First-principles data

| Formula | Space group | Case | Method | Remark | Magnetic moment per atom [μB per atom] | experiment |
|---|---|---|---|---|---|---|
| AlFe2B2 MAB phase | - | - | MVS | - | 0.65 | net moment = 0.48 μB/atom (at 2 K, by magnetometry, on a single crystal) |
| GdOs2Si2 | I4/mmm | (100) surface, 4.1 Å film | r²SCAN | - | 1.58 | - |
| GaIr2Ni4Fe5 | No. 1 | - | HSE06 | - | 1.58 | - |
| PdMnS2 (11-20) | No. 166 | 4.7 Å thick film | PBEsol | - | 0.47 | - |
| YAuSi | - | (001) film, about 12 Å thick (on the ordered crystal's own axes), with Nd for the outermost Y | PBEsol | - | 0.41 | - |
| AgMnSe2 | P-3m1 | - | PBEsol | - | 0.99 | - |
| Ni3Cu4 | C2/m | (001) surface, 10.4 Å film | PBEsol | - | 0.11 | - |
| FeSrO6I (11-20) | No. 149 | 7.8 Å thick film | HSE06 | not the ground state; doubtful: two programs disagree under PBEsol | 0.41 | - |